PBEsol gives rhombohedral Li4TaBiNb2O12 in R3, rhombohedral (-1.5% uniaxial strain parallel to [0001]) a strain energy per atom of 1.520 meV per atom and an axial stress under uniaxial loading (tensile positive) of -2.973 GPa. vdW-DF-cx gives monoclinic Ta2VMn in P2/m, monoclinic (biaxial ε_∥ = +1%, (001) plane) a DOS within ~0.2 eV of E_F of 0.949 states/eV per atom, an average Fermi velocity of 3.870 10⁵ m/s, a strain energy per atom of 2.728 meV per atom and a ⟨σ_∥⟩ (tension positive) of 3.029 GPa. PBEsol predicts that cubic SrCd3F8 in Pm-3m, cubic (pressurized to 4 GPa) has a static k value of 7.3. revTPSS predicts that rhombohedral CoPd in R-3m, rhombohedral has a magnetization M of 1.09 μB/atom. In the lab, CoPd (Fm-3m) shows a saturation moment per atom of 1.16 μB (extrapolated to 0 K and infinite field, magnetic induction). PBE predicts that Ca2TiFeO6 in P4/mmm has a calculated E_gap of 0.00 eV. PBE gives Hf2NP in R-3m a DOS within ~0.2 eV of E_F of 0.228 states/eV per atom and an average Fermi velocity of 4.122 10⁵ m/s. WC gives WC-type tantalum nitride a V/N of 10.7 A^3/atom. As measured, it has a volume of 10.78 Å³/atom (diffraction). r2SCAN gives tetragonal BaSrNb2O6 in P4/mmm, tetragonal a DOS within ~0.2 eV of E_F of 0.256 states/eV per atom. Stillinger-Weber (force field) predicts that tetragonal Zn3S2Se in I-4m2, tetragonal (biaxial ε_∥ = -1%, (001) plane) has a strain energy per atom of 1.310 meV per atom and a ⟨σ_∥⟩ (tension positive) of -1.012 GPa. r2SCAN gives cubic NiFe in Pm-3m, cubic a magnetization M of 1.89 μB/atom. Experimentally, Fe0.5Ni0.5 (alloy, Fm-3m) has a saturation moment per atom of 1.56 μB (single crystal, 300 K, disordered, volume magnetization). PET-OMat-S (machine-learned potential) gives monoclinic Cr3Te4 (biaxial ε_∥ = -1%, (010) plane) a strain energy per atom of 1.287 meV per atom and a ⟨σ_∥⟩ (tension positive) of -0.804 GPa. SCAN gives trigonal sulfur in P3_221, trigonal (pressurized to 1.5 GPa) a directionally averaged hole effective mass (harmonic mean) of 0.641 mₑ.